{"compound": "TiV2Co6Sn3", "space_group": "Immm", "system": "P = 8 GPa", "method": "DFT (r2SCAN)", "calculated energy band gap [eV]": 0.00}
{"compound": "AgCdGaTe3", "space_group": "P1", "method": "DFT (r2SCAN)", "lattice parameter along the a axis [Å]": 4.459, "unit-cell edge length b [Å]": 6.466, "lattice parameter c [Å]": 7.778, "mass density [g/cm^3]": 5.770, "average nearest-neighbour interatomic distance [Å]": 2.682, "mean interatomic distance between silver and its 4 nearest neighbouring atoms [Å]": 2.782}
{"compound": "CsK2P", "space_group": "Fm-3m", "method": "PET-MAD-S 1.6 (machine-learned potential)", "longitudinal wave velocity of the polycrystalline aggregate [km s⁻¹]": 3.121, "speed of sound (shear waves, polycrystal) [km s⁻¹]": 1.591, "θD from the mean sound velocity [K]": 164.9}
{"compound": "ZnIn4P4S", "space_group": "R3m", "method": "MACE-MPA-0 (machine-learned potential)", "remark": "without LO-TO splitting", "highest phonon wavenumber at q = 0 (without LO–TO splitting) [cm-1]": 338}
{"compound": "Ba2Zn2SiPb", "space_group": "P-6m2", "system": "+0.75% shear, axes [1-100] and [11-20]", "method": "hybrid DFT (HSE06)", "average DOS within approximately ±0.2 eV of the Fermi level [states/eV per atom]": 0.236, "ΔE vs. the undeformed cell [meV per atom]": 0.172, "shearing stress [GPa]": 0.229}
{"compound": "2-MnP4", "system": "+2% (010) biaxial strain, out-of-plane dimension fixed", "method": "DFT (r2SCAN)", "ΔE vs. the undeformed cell [meV per atom]": 13.88, "mean in-plane stress (negative in compression) [GPa]": 7.268}
{"compound": "SrAg2PbS4", "space_group": "I-42m", "system": "-0.75% strain applied along the [100] axis", "method": "AM05", "average DOS within approximately ±0.2 eV of the Fermi level [states/eV per atom]": 0.573}
{"compound": "In3Al2N5", "space_group": "R3m", "method": "hybrid DFT (HSE06)", "volume per atom [Å3/atom]": 13.4}
{"compound": "Cd2GeTe4", "space_group": "I-4", "method": "SevenNet-l3i5 (machine-learned potential)", "remark": "without LO-TO splitting", "highest phonon wavenumber at q = 0 (without LO–TO splitting) [cm-1]": 219}
{"compound": "BiSbO4", "space_group": "I41/a", "method": "DFT-PBEsol", "ε(0)": 34.8, "experiment": "BiSbO4 (C2/c): static permittivity 19.3 (powder, microwave dielectric measurement)"}
{"compound": "CsNaMgO2", "space_group": "C2/c", "method": "MACE-MPA-0 (machine-learned potential)", "volume per atom [Å3/atom]": 17.5}
{"compound": "CsCaH2F", "space_group": "P4/mmm", "method": "DD-PBE0", "calculated energy band gap [eV]": 5.64}
{"compound": "Be3Mg3S5Te", "space_group": "P3m1", "method": "r2SCAN0", "volume per atom [Å3/atom]": 19.6}
{"compound": "ordered Ta0.25Nb0.75", "space_group": "P4/nmm", "method": "DFT (LDA)", "average DOS within approximately ±0.2 eV of the Fermi level [states/eV per atom]": 1.437}
{"compound": "Mg4Cd3O7", "space_group": "I4/mmm", "method": "PET-OMAD-S (machine-learned potential)", "lowest optical phonon frequency at Γ (imaginary shown as negative) [cm-1]": 60.15, "mean phonon thermal conductivity κph at a temperature of 300 K [W m-1 K-1]": 4.628, "κph(300 K) perpendicular to the c axis [W m-1 K-1]": 5.467, "direction-averaged lattice contribution to the thermal conductivity at 300 K with every element isotopically pure [W m-1 K-1]": 4.663}
{"compound": "pyrochlore Lu2V2O7", "system": "P = 6 GPa", "method": "revTPSS", "magnetic moment per atom [μB/atom]": 0.18, "experiment": "Lu2V2O7 (Fd-3m): net moment 0.176 μB/atom (at 5 K, by magnetisation measurements, on a polycrystal)"}